Task: estimate the mBEEF result for trigonal Sn<sub>6</sub>CO<sub>2</sub> in P-31m.
Answer: calculated band gap 0.00 eV

Task: estimate the HSE06 result for tetragonal Zr<sub>3</sub>Ni<sub>4</sub> in I4/mmm.
Answer: calculated band gap 0.00 eV

Q: What does HSE06 give for hexagonal CrGe<sub>2</sub> in P6<sub>2</sub>22?
A: The calculated band gap is 1.15 eV.

Q: What does r2SCAN give for monoclinic BaSrSn<sub>2</sub>Se<sub>4</sub> in P2/m?
A: The calculated band gap is 1.31 eV.

Q: What does B3LYP give for monoclinic CuZnGaSe<sub>3</sub> in Cm (Cm chemical order, 57% hetero-pairs)?
A: The calculated band gap is 0.67 eV.

Task: estimate the WC result for tetragonal NaTaF<sub>6</sub> in P4<sub>2</sub>/mcm (shear strain of +4.5% between the [001] and [110] directions).
Answer: calculated band gap 6.10 eV

Q: What does HSE06 give for trigonal SrCoGaO<sub>6</sub> in P312?
A: The calculated band gap is 0.00 eV.

Task: estimate the PBEsol result for tetragonal TaPd<sub>6</sub>Al in P4/mmm (uniaxially strained by +2% along [001]).
Answer: calculated band gap 0.00 eV

Task: estimate the MN15 result for monoclinic ZrO<sub>2</sub> in P2<sub>1</sub>/c (shear strain of +4.5% between the [100] and [010] directions).
Answer: calculated band gap 7.02 eV
Measurements on unstrained ZrO2 (P21/c) find a band gap of 5.5 eV.

Task: estimate the HSE06 result for tetragonal Pb<sub>5</sub>GeSe<sub>3</sub>S<sub>3</sub> in P4/mmm (cell parameters taken from Pb<sub>5</sub>SnSe<sub>3</sub>S<sub>3</sub>).
Answer: calculated band gap 0.79 eV

Q: What does HSE06 give for Sr2ZnPBi in Cmc21 (at 8 GPa)?
A: The calculated band gap is 0.34 eV.

Q: What does HISS give for trigonal PtCu<sub>5</sub>Al<sub>4</sub> in P3m1?
A: The calculated band gap is 0.00 eV.

Task: estimate the PBE0 result for monoclinic WCl<sub>3</sub>Br in C2/m.
Answer: calculated band gap 1.81 eV

Task: estimate the PBEsol+DMFT result for orthorhombic Rh<sub>4</sub>Pt<sub>3</sub> in Imm2.
Answer: calculated band gap 0.00 eV

Task: estimate the DSH result for hexagonal AlS in P6<sub>3</sub>/mmc.
Answer: calculated band gap 2.52 eV

Task: estimate the rev-vdW-DF2 result for monoclinic SnS<sub>2</sub> in P2<sub>1</sub>/c (-3% (100) biaxial strain).
Answer: calculated band gap 1.36 eV
Experimentally, unstrained SnS2 (CdI2 type, P-3m1) has a band gap of 2.21 eV (indirect, optical absorption).